* TiSn2Se6, substitutional arsenic impurity at the selenium site (As_Se) (next to 3 Sn) in a sheet, sublattice concentration 1/18: PBEsol electronic DOS in a window of about ±0.4 eV centered on the Fermi energy 0.299 states/eV per atom
* M-yttrium niobate, substitutional zirconium impurity at the niobium site (Zr_Nb), sublattice concentration 1/4: PET-OMat-S (machine-learned potential) ΔE_sub 0.16 eV
* rutile titanium dioxide(110) slab (space group P42/mnm), film thickness 13.0 Å: PBEsol ionisation energy 7.42 eV [measured: ionisation energy = 8 eV ((110) face)]
* orthorhombic W2HfTiO8 (space group Pmmm): AM05 (remark: doubtful: it includes the strain energy of another functional's geometry) mixing energy relative to WTiO4 and WHfO4 in the Pmmm structure 3.786 meV/atom
* Sr2Ca2SiGe (space group Pmn21): HSE06@PBE computed lowest direct bandgap 0.855 eV
* trigonal platinum ditelluride(10-10) slab (space group P-3m1), film thickness 3.5 Å: PBEsol average nearest-neighbour interatomic distance 2.615 Å, height difference between the highest and lowest nuclei in the film 1.704 Å, shortest interatomic distance 2.615 Å
* monoclinic HfSSe (space group C2/m), two-dimensional structure, layer count 2: PET-OMat-S+D3(BJ) (machine-learned potential) cleavage energy Ecl 0.42 J/m^2
* monoclinic zirconium titanate(100) slab (space group C2/m), film thickness 15.2 Å: rigid-ion Morse (force field) γ_surf 1.63 J/m^2
* triclinic Ga3Al9O16N2 (space group P1), near pair: r2SCAN+D3(BJ) net magnetic moment of the simulation cell (spin only) 2 Bohr magnetons, maximum local spin moment 0.672 Bohr magnetons
* monoclinic Hf3ZrS8 (space group C2/m), two-dimensional structure, 1-layer-thick film: vdW-DF-cx electron affinity χ 5.22 eV
* hexagonal graphite (carbon), neutral vacancy (V_C) (site 1 of 2), 36-atom cell, μi = μi(pure element): rev-vdW-DF2 E_f 7.79 eV
* CrB-type ZrNi(001) slab, film thickness 10.2 Å: PBE workfunction 3.88 eV